Calculated properties

formula & space group & case & method & remark & result & experimental value \\
\hline
Ga₇As₅Sb₂ & Cm & S-on-Sb substitution (site 1 of 2), 1/6 substitution & DFT (PBEsol) & doubtful & substitution energy -0.55 eV & - \\
Hf₄BiAsP₂ & P6̄m2 & (112̄0) surface, film thickness 5.6 Å & hybrid DFT (HSE06) & - & work function 4.03 eV & - \\
In₂Ga₂P₃Sb & P1 & neutral P vacancy (next to 3 Ga and 1 In), 32-atom supercell, referenced to the pure elements & hybrid DFT (HSE06) & - & formation energy 3.51 eV & - \\
YScAgCu & F-43m & (110) surface, 9.7 Å film & hybrid DFT (HSE06) & doubtful: it includes the strain energy of another functional's geometry & surface energy 1.11 J/m² & - \\
SrPt₃Si₂ & P6₃/mmc & neutral Sr vacancy, 36 atoms/cell & r2SCAN+rVV10 & doubtful & density of states within about 0.4 eV of the Fermi level 0.413 states/eV per atom & - \\
RuCuZn₂ & C2/m & neutral Zn on the Cu site, 36 atoms/cell & hybrid DFT (HSE06) & - & density of states within about 0.4 eV of the Fermi level 0.372 states/eV per atom & - \\
Cs₂LiCrI₆ & P3̄m1 & neutral O interstitial defect, 30 atoms/cell & DFT (r2SCAN) & - & net spin moment of the cell 11 μB; largest spin moment on one atom 3.228 μB & - \\
CaGe2 & P-3m1 & Hf substituting for Ca (7-fold site), 1 in 12 & GAM & doubtful: it includes the strain energy of another functional's geometry & substitution energy 2.07 eV & - \\
C15 YbFe2 & Fd-3m & neutral Fe vacancy, 24-atom cell, Yb-rich & MACE-MPA-0 (machine-learned potential) & - & formation energy 1.07 eV & - \\
KYSiSe4 & P21 & - & MACE-MPA-0 (machine-learned potential) & - & formation energy -1.25 eV per atom & - \\
TiCoNiZn & F-43m & neutral Ti-on-Co antisite, 32-atom cell & DFT (PBEsol) & - & density of states within about 0.4 eV of the Fermi level 0.737 states/eV per atom; spin polarisation near the Fermi level 7.76 %; net spin moment of the cell 5.962 μB; largest spin moment on one atom 1.111 μB & - \\
HfGe₃O₈ & C2/m & neutral O vacancy (site 3 of 3), 36 atoms/cell & DFT (r2SCAN) & - & mean outward shift of the defect site's first shell of neighbours 0.020 Å; largest shift of a host atom 0.370 Å & - \\
IrRhZnAl & F4̄3m & (110) surface, film thickness 6.3 Å & PBEsol+DMFT & - & largest lasting moment of a d shell in the paramagnet 0.105 μB; largest instantaneous moment of a d shell 1.122 μB; mass enhancement of the quasiparticles 1.078 & - \\
Ti₃TaN & Pm3̄m & S-on-N substitution, 1/8 substitution & hybrid DFT (HSE06) & - & density of states within about 0.4 eV of the Fermi level 0.405 states/eV per atom & - \\
Ti₄Si₃Ge & P2/m & As-on-Si substitution (site 1 of 3), 16.7% As doping & HSEsol & - & density of states within about 0.4 eV of the Fermi level 0.391 states/eV per atom & - \\
Pt2AuSn4 & R-3m & Ga substituting for Sn (6-fold site), 1 in 16 & DFT (r2SCAN) & - & lattice constant a 4.372 Å; lattice constant c 27.67 Å; mean distance from the doped site to its 6 nearest neighbours 2.820 Å; change in volume per atom -1.075 % & - \\
IrPt & P4/nmm & - & SevenNet-0 (machine-learned potential) & - & volume 15.3 Å³ per atom & - \\
calcium iodide (CaI₂) & R3̄m & 2D form, 1L nanosheet & HLE17 & - & theoretical band gap 4.47 eV & bulk CaI2 (P-3m1): band gap = 6.0 eV \\
Co₄ZnGa₃ & P4/mmm & (110) surface, film thickness 10.0 Å & hybrid DFT (HSE06) & - & work function 4.69 eV & - \\
Y₄Ag₂ZnAl & R3̄m & (101̄0) surface, film thickness 7.3 Å & PET-OMat-S (machine-learned potential) & - & surface energy 1.05 J/m² & - \\
zinc-blende CdTe & F-43m & Re substituting for Cd, 1 in 16 & DFT (r2SCAN) & - & substitution energy 4.74 eV & - \\
Cu₂HgGeSTe₃ & Cm & (010) surface, film thickness 4.2 Å & SCAN+rVV10 & - & electron affinity 4.52 eV & - \\
Cs₂CaZn₂Se₄ & C2/m & - & DFT (r2SCAN) & - & bulk modulus 28 GPa & - \\
half-Heusler VRuSb & F4̄3m & (110) surface, film thickness 12.7 Å & MACE-MPA-0+D3(BJ) (machine-learned potential) & - & surface energy 1.90 J/m² & - \\
β-beryllium oxide & - & Pt-on-Be substitution, 1/32 substitution & hybrid DFT (HSE06) & - & theoretical widest gap near the Fermi level 2.567 eV; theoretical gap between filled and empty levels 2.383 eV; net spin moment of the cell 2 μB & undoped BeO (wurtzite, P63mc): band gap = 10.6 eV \\
hexagonal close-packed tin & - & - & PET-OMAD-S (machine-learned potential) & - & volume 26.3 Å³ per atom & Sn (I41/amd): volume = 27.05 Å³/atom (diffraction) \\
sodium hexafluorostannate (Na₂SnF₆) & P3̄1m & O-on-F substitution, 1/36 substitution & DFT (r2SCAN) & - & substitution energy 3.73 eV & - \\
silver aluminum sulfide (AgAlS₂) & P3m1 & Ti-on-Ag substitution, 1/9 substitution & DFT (LDA) & - & net spin moment of the cell 2.926 μB; largest spin moment on one atom 1.939 μB & - \\
Pd6AuZn2 & Fmmm & - & DFT (PBEsol) & - & formation energy -0.30 eV per atom & - \\
HfRh₂Co & P4/mmm & - & PBEsol+DMFT & - & largest lasting moment of a d shell in the paramagnet 1.365 μB; largest instantaneous moment of a d shell 1.797 μB & - \\
CuSn₂Sb₃ & Cc & Pb-on-Sn substitution (site 2 of 2), 1/12 substitution & PET-MAD-S 1.6 (machine-learned potential) & - & substitution energy 0.24 eV & - \\
Mg₃ZnO₄ & C2/m & Al-on-Mg substitution (site 3 of 3), 1/12 substitution & hybrid DFT (HSE06) & - & theoretical widest gap near the Fermi level 3.885 eV; theoretical gap between filled and empty levels 0.000 eV & - \\